Computed values

Compound	Space group	System	experiment	Theory	Result
BaCu$_2$S$_2$ (barium copper sulfide)	No. 164	-	BaCu2S2 (α, Pnma): band gap = 2.3 eV	hybrid DFT (HSE06)	computed smallest direct gap 2.102 eV
Na2 S4 Si1 Zn1	No. 82	with the lattice vectors of Na$_2$ZnSiSe$_4$	-	hybrid DFT (HSE06)	computed smallest direct gap 3.846 eV
RbPbTlBr6	P312	-	-	DFT (LDA)	computed smallest direct gap 1.568 eV
CdLuNO	Pmma	-	-	DFT (r2SCAN)	computed smallest direct gap 0.998 eV
Hf$_3$TiS$_8$ (hafnium titanium sulfide)	No. 12	-	-	evGW@r2SCAN	computed smallest direct gap 1.322 eV
gallium arsenate	No. 65	-	-	vdW-DF-cx	computed smallest direct gap 0.647 eV
YScAl$_2$N$_4$ (yttrium scandium aluminum nitride)	No. 123	-	-	hybrid DFT (HSE06)	computed smallest direct gap 1.766 eV
C4 N4 Pt1 Zn1	No. 132	-	-	hybrid DFT (HSE06)	computed smallest direct gap 5.619 eV
SO2	Pmc21	-	-	HSE06+D3(BJ)	computed smallest direct gap 6.166 eV
Al1 Li1 O8 S2	No. 12	-	-	DFT (LDA)	computed smallest direct gap 6.055 eV
Al3InAs4	P-43m	at 1.5 GPa	-	BLYP	computed smallest direct gap 1.003 eV
wurtzite beryllium oxide	-	-2% (10$\bar{1}$0) biaxial strain	unstrained BeO (P63mc): band gap = 10.5 eV (300 K, average over anisotropy)	WC	computed smallest direct gap 7.640 eV
Sr$_2$ScBiO$_6$ (strontium scandium bismuth oxide)	No. 148	with the lattice vectors of Ba$_2$ScBiO$_6$	-	DD-RSH-CAM	computed smallest direct gap 4.578 eV
FeSi-type ruthenium monosilicide	No. 198	[110] axis strained uniaxially by -1%	unstrained RuSi (P213): band gap = 0.31 eV (activated resistivity)	vdW-DF3-opt2	computed smallest direct gap 0.321 eV
CsKSn2O3	C2	-	-	hybrid DFT (HSE06)	computed smallest direct gap 2.135 eV
O1 Rb2 Se2 Zn2	No. 12	[100] axis strained uniaxially by +2%	-	DD-r2SCANH	computed smallest direct gap 3.818 eV
YInW2O8	P-3m1	-	-	GW (G0W0 from r2SCAN)	computed smallest direct gap 6.904 eV
MgHg2Zn2S5	Imm2	-	-	GW (G0W0 from PBEsol)	computed smallest direct gap 1.416 eV
CdHgTe$_2$ (cadmium mercury telluride)	No. 25	-	-	HISS	computed smallest direct gap 1.004 eV
C6 Cd1 Cs2 Fe1 N6	No. 225	pressure: 2 GPa	-	DFT (r2SCAN)	computed smallest direct gap 4.866 eV
Br3 Cs4 I1	No. 65	with the lattice vectors of Fr$_4$Br$_3$I	-	hybrid DFT (HSE06)	computed smallest direct gap 4.874 eV
Ag2 Al1 B1 Se4	No. 82	-	-	hybrid DFT (HSE06)	computed smallest direct gap 2.429 eV
antiperovskite Ca3SnO	Pm-3m	-	-	r2SCAN0	computed smallest direct gap 1.267 eV
Pb$_2$CdSnSe$_4$ (lead cadmium tin selenide)	No. 160	[0001] axis strained uniaxially by -1.6%	-	hybrid DFT (HSE06)	computed smallest direct gap 0.611 eV; energy relative to the unstrained cell 1.142 meV/atom; uniaxial stress, positive in tension -0.822 GPa